Computed values

columbite magnesium metaniobate was studied in r2SCAN (remark: of the electrons alone, at long wavelengths), where its refractive index equals 2.13 and its birefringence equals 0.200.

fluorite-type barium difluoride was studied in r²SCAN+D3, where its static dielectric constant equals 8. Measurements on it find a static permittivity of 7.33 (cubic, at 2 MHz).

Within revTPSS, zirconium(III) iodide (Pmmn) (remark: it relaxed far from the starting structure) is found to have a formation energy of -1.0 eV per atom. Measurements on ZrI3 (phase not stated) find a formation enthalpy of -397.48 kJ/mol (298 K).

Heusler Ni2TiGa was studied in LDA, where its lattice constant a equals 5.748 Å. When Ni2TiGa (Fm-3m) is measured, a = 5.88 Å (diffraction).

Tl4PbTe3 (thallium lead telluride) (I4/mcm) was studied in r2SCAN, where its volume equals 33 Å³ per atom. In experiments on it, the volume is 31.96 Å³/atom (diffraction).

BaCuSeF (P4/nmm) was studied in BLYP, where its lattice constant a equals 4.343 Å and its lattice constant c equals 9.432 Å. When it is measured, a = 4.239, c = 9.122 Å.

Within PBEsol, Rb2Cu2TiS4 (P42/mcm) is found to have a formation energy of -1.1 eV per atom.

Within BLYP, Hg7InS6Cl5 (P-1) (remark: it relaxed far from the starting structure) is found to have a formation energy of -0.3 eV per atom.

Within LAK, hexagonal close-packed zinc metal is found to have a longitudinal speed of sound of 4.36 km/s, a transverse speed of sound of 2.49 km/s and a Debye temperature of 325 K. Experiment gives Zn (P63/mmc) a longitudinal speed of sound of 4.17 km/s (polycrystal, 293 K), a transverse speed of sound of 2421 m/s, or 2.421 km/s (293 K) and a Debye temperature of 310 K (calorimetric, low-temperature limit).

Pb2V2O5(SeO3)2 (P-1) was studied in r2SCAN, where its formation energy equals -1.7 eV per atom.

BaIn2O4 (barium indium oxide) (P21/c) was studied in PBE0, where its lattice constant a equals 10.423 Å, its lattice constant b equals 5.835 Å, its lattice constant c equals 14.467 Å and its cell angle β equals 110.26 degrees.

indium monophosphide was studied in LAK, where its isotropic shear modulus equals 35.4 GPa, its isotropic Young's modulus equals 90.4 GPa, its isotropic Poisson's ratio equals 0.276, its elastic constant C11 equals 97.9 GPa, its elastic constant C12 equals 52.1 GPa and its elastic constant C13 equals 52.1 GPa. Experimentally, it has a shear modulus of 33 GPa, a Young's modulus of 95 GPa (polycrystal), a Poisson's ratio of 0.37 (zincblende, single crystal, 300 K, stress and strain within (111) plane, derived from measured elastic constants, ultrasound velocity), a C11 of 102.2 GPa (zinc blende, 300 K) and a C12 of 58 GPa (cubic, single crystal, 298 K).

Within rVV10, BaV2O5(SeO3) (Pnma) is found to have a calculated least direct gap of 1.82 eV. In experiments on BaV2O5(SeO3) (Pnma), the band gap is 2.13 eV (powder, UV-vis diffuse reflectance).

double perovskite Sr2InNbO6 (P21/c) was studied in revPBE, where its static dielectric constant equals 33. In experiments on Sr2InNbO6 (phase not stated), the static permittivity is 26 (ceramic, microwave frequency).

Within PET-MAD, harmonic, on a structure that the potential relaxed and DFT didn't, Ti3AlC2 (P63/mmc) (remark: without LO-TO splitting) is found to have a highest zone-center phonon frequency of 656 cm⁻¹. Experiment gives it a highest zone-centre phonon of 663 cm⁻¹ (by Raman scattering).

Within LDA, AlB2-type chromium diboride is found to have a longitudinal speed of sound of 9.64 km/s, a transverse speed of sound of 5.53 km/s and a Debye temperature of 945 K. Experimentally, CrB2 (P6/mmm) has a Debye temperature of 726 K.